Simulation summary

HSE06@PBE predicts that w-BN in P63mc (+2% equibiaxial strain in (10-10), other strain components zero) has a calculated lowest direct bandgap of 9.709 eV. In the lab, BN (hexagonal (layered), P63/mmc) shows a smallest direct gap of 6.42 eV (film, 300 K, photocurrent excitation spectroscopy).
HSE06@PBE gives zinc-blende AlAs in F-43m (under 4 GPa) a calculated lowest direct bandgap of 3.252 eV. Measurements on AlAs (cubic, F-43m) at ambient pressure find a smallest direct gap of 2.95 eV.
GW (G₀W₀@PBE) predicts that zinc-blende GaAs in F-43m (+1.5% biaxial strain in the (001) plane) has a calculated lowest direct bandgap of 1.087 eV. In experiments on unstrained GaAs (zincblende, F-43m), the band gap is 1.42 eV (297 K, earlier measurement quoted from literature).
HSE06@PBE gives beta-cristobalite SiO2 in I-42d (under biaxial strain of -3% in the (001) plane) a calculated lowest direct bandgap of 7.895 eV. Measurements on unstrained SiO2 (P42/mnm) find an optical gap of 8.75 eV (single crystal, 290 K, optical absorption threshold).
GW (G₀W₀@PBE) predicts that rock-salt SrS in Fm-3m (+3.6% uniaxial strain along [111], other dimensions held) has a calculated lowest direct bandgap of 4.425 eV. Experimentally, unstrained SrS (NaCl type, Fm-3m) has a smallest direct gap of 4.83 eV (single crystal, 2 K, direct gap at X point).
PBE+D3(BJ) predicts that 3C-SiC (+1% equibiaxial strain in (001), other strain components zero) has a calculated lowest direct bandgap of 4.758 eV. As measured, unstrained SiC (3C, F-43m) has a smallest direct gap of 6.0 eV (298 K).
HSE06@PBE predicts that cubic perovskite CsCdF3 (under biaxial strain of +1% in the (001) plane) has a calculated lowest direct bandgap of 6.526 eV.
PBEsol0 predicts that trigonal Al2 N3 Sc1 in P3m1 has a calculated lowest direct bandgap of 4.985 eV.
DFT-r2SCAN predicts that BaCu2Se2 in I4/mmm has a calculated lowest direct bandgap of 0.698 eV. When BaCu2Se2 (Pnma) is measured, the optical gap is 1.8 eV (roughly, at room temperature, by optical transmission and diffuse reflectance, on a polycrystal).
PBEsol+D3 predicts that MgAl2O4 spinel in Fd-3m (uniaxial [001] strain of -3%) has a calculated lowest direct bandgap of 5.285 eV.
DFT-r2SCAN predicts that rhombohedral Br1 K1 O3 in R3m has a calculated lowest direct bandgap of 4.060 eV.
AM05 predicts that trigonal Al1 B1 N2 in P3m1 (under biaxial strain of +1.2% in the (10-10) plane) has a calculated lowest direct bandgap of 4.884 eV.
DFT-HSE06 gives rhombohedral Al1 In1 O3 in R3m a calculated lowest direct bandgap of 4.185 eV.
optB88-vdW predicts that otavite (CdCO3) (uniaxial [0001] strain of +0.75%) has a calculated lowest direct bandgap of 3.681 eV.
GW (G₀W₀@PBEsol) predicts that B1 LiF (under 4.5 GPa) has a calculated lowest direct bandgap of 14.04 eV. In the lab, LiF (Fm-3m) at ambient pressure shows a band gap of 14.2 eV.
HSE06@PBE gives rhombohedral Ca2 I1 P1 in R-3m (under 8 GPa) a calculated lowest direct bandgap of 2.278 eV.